Simulation summary

Compound  Space group  measured  Functional  Volume per atom [Å³ per atom]
monoclinic CH₉Cl₂N₅  P2₁/c  volume 9.72 Å³/atom (293 K, diffraction)  r²SCAN+rVV10  10
cubic RbK₂CoH₆  Fm3̄m  -  DFT (r2SCAN)  14
cubic Rb₄KCd₃F₁₂  Im3̄m  -  DFT (r2SCAN)  18
hexagonal Mg₆CoIn₂  P6̄2m  -  DFT (r2SCAN)  21
orthorhombic CaMgRh  Pnma  -  DFT (r2SCAN)  21
tetragonal Sc₃ZnIn₂  P4/mmm  -  DFT (r2SCAN)  21
triclinic Cs₂Cu₃FeF₁₂  P1  -  r²SCAN+U  15
monoclinic Mg₅Zr₇  Cm  -  DFT (r2SCAN)  23